DFT results

PBEsol+DMFT predicts that MoV3 in C2/m, monoclinic has a largest long-lived d-shell local moment in the paramagnetic state of 0.261 μB, a largest instantaneous d-shell moment m_inst of 1.883 μB and a quasiparticle mass renormalization of 1.272.

r2SCAN predicts that Mg8SeSTe6 in Pm, monoclinic (+1% uniaxial strain along [010]) has a strain energy of 0.387 meV per atom and a uniaxial tensile stress (negative in compression) of 0.396 GPa.

TM gives AlIr2Sr2Si in P4mm, tetragonal a mean atomic volume of 22.9 Å3/atom.

r2SCAN predicts that CaBaSb in I4/mmm, tetragonal has a mean atomic volume of 37.8 Å3/atom.

HSE06+D3 predicts that BS in Fmm2, orthorhombic has a calculated band gap of 2.93 eV. Experiment gives BS (rhombohedral layered r-BS, R-3m) a band gap of 3.1 eV (powder, 300 K, UV-visible absorption spectroscopy).

r2SCAN+D3(BJ)-ATM predicts that SrBiBO4 in C2/m (remark: without LO-TO splitting) has a highest-frequency Γ mode without LO–TO splitting of 1325 cm^-1.

r2SCAN predicts that Sn3Ge4C in P3m1, trigonal (+2% uniaxial strain along [0001], other dimensions held) (remark: without LO-TO splitting) has a highest-frequency Γ mode without LO–TO splitting of 550 cm^-1.

r2SCAN predicts that PtCs2F4Cl2 in I4/mmm, tetragonal (+2% uniaxial strain along [001]) has a unit cell dimension a of 7.038 angstrom, a lattice parameter c of 8.475 angstrom, a mass per unit volume of 4.809 g/cm³, a nearest-neighbor distance averaged over all atoms of 2.338 angstrom, a shortest Cl–neighbor distance in the first coordination shell of 2.317 angstrom and a distance from chlorine to the furthest atom in its first coordination sphere of 2.317 angstrom.

r2SCAN+D3(BJ) predicts that AlInLi2Se4 in I-4, tetragonal has an enthalpy of formation of -1.16 eV per atom.

HSE06 gives AuRb2Br in R3m, rhombohedral an enthalpy of formation of -1.04 eV per atom.

PET-OMat-S (machine-learned potential) gives SnHgPb3S5 in R3m, rhombohedral (remark: doubtful: the cell is unstable against strain in DFT) an elastic tensor component C11 of -127.2 GPa, an elastic tensor component C12 of 249.4 GPa, an elastic tensor component C13 of 43.13 GPa, an elastic tensor component C33 of 75.65 GPa and an elastic tensor component C44 of -269.2 GPa.

BEEF-vdW gives La3Na3S3Te2Se in Cm, monoclinic a mean atomic volume of 29.4 Å3/atom.

PBEsol+DMFT predicts that γ-TiAl in P4/mmm has a largest long-lived d-shell local moment in the paramagnetic state of 0.307 μB, a largest instantaneous d-shell moment m_inst of 1.661 μB and a quasiparticle mass renormalization of 1.304.

PBEsol gives Hf2TiNbN4 in P3m1 a density of states within about 0.2 eV of the Fermi energy of 0.382 states/eV per atom, a G_Hill of 163.1 GPa, a Young's modulus E in the Hill approximation of 412.5 GPa, an elastic tensor component C11 of 548.5 GPa, an elastic tensor component C12 of 162.5 GPa and an elastic tensor component C13 of 154.8 GPa.

EAM (force field) predicts that TiAgCu4 in F-43m (+1.5% shear strain between [001] and [110]) (remark: without LO-TO splitting) has a highest-frequency Γ mode without LO–TO splitting of 357 cm^-1.

PET-OMAD-S (machine-learned potential) predicts that Al6CuPt2 in P-3m1, trigonal has a mean atomic volume of 16.7 Å3/atom.

PBEsol gives tetragonal Cu3AsS4 an enthalpy of formation of -0.25 eV per atom. In the lab, Cu3AsS4 (phase not stated) shows a formation enthalpy of -172.2 kJ/mol (298 K, EMF).

MACE-MPA-0 (machine-learned potential) predicts that ordered Sn1.5Si1.5Pb in Amm2, orthorhombic (at 3 GPa) has a min. optical phonon freq. at Γ (imag. as negative) of 20.63 cm^-1.

r2SCAN predicts that AuScO2 in P63/mmc, hexagonal (remark: doubtful: two programs disagree under PBEsol) has a linear birefringence (e-ray index minus o-ray index) of -0.265.

HSE06 gives Zr2Si2TeSe in P4mm, tetragonal a K0 of 64 GPa.

r2SCAN+rVV10 gives MoO3-II (+0.75% uniaxial strain along [001]) a strain energy of 0.080 meV per atom and a uniaxial tensile stress (negative in compression) of 0.192 GPa.

r2SCAN gives AlCu in P6/mmm (+2.4% uniaxial strain along [1-100]) a mean atomic volume of 15.0 Å3/atom. Experimentally, unstrained AlCu (C2/m) has a volume of 14.03 Å³/atom (diffraction).

PBEsol gives InAlNi8Sc2 in Immm, orthorhombic a mean atomic volume of 13.5 Å3/atom.

PBEsol gives NaAgGa2S4 in I-4 a K0 of 55 GPa.

PBEsol gives CoMn in Pmma, orthorhombic a magnetic moment per atom of 0.00 μ_B/atom.

HSE06 predicts that Na6K3As2P in Immm, orthorhombic (-1.5% biaxial strain in the (010) plane) has a calculated band gap of 1.41 eV.

PBEsol gives Be4SO3 in Amm2, orthorhombic (-2% biaxial strain in the (001) plane) a min. optical phonon freq. at Γ (imag. as negative) of 133.6 cm^-1, a mean high-frequency relative permittivity of 3.998 and a zero-frequency electronic refractive index (directional average) of 2.000.

MACE-MPA-0+D3(BJ) (machine-learned potential) predicts that TaS2IBr in P-1, triclinic has a G_Hill of 16.19 GPa, a Young's modulus E in the Hill approximation of 42.00 GPa and a VRH Poisson's ratio of 0.297.

PET-OMAD-S (machine-learned potential) predicts that AlB2-type HfB2 in P6/mmm, hexagonal (-3% uniaxial strain along [11-20]) has a strain energy of 13.49 meV per atom and a uniaxial tensile stress (negative in compression) of -15.29 GPa.

PBEsol gives MgCaSe2 in R-3m, rhombohedral (on the lattice of CaMgS2) a calculated band gap of 1.80 eV.

M06-2X predicts that Hg6S3Se2Te in P31m, trigonal has a calculated band gap of 2.35 eV.

PBEsol gives SnGe3Se2STe in Pm, monoclinic (remark: doubtful: it includes the strain energy of another functional's geometry) a mixing energy relative to SnGe3Se3Te and SnGe3S3Te in the Pm structure of 4.468 meV per atom.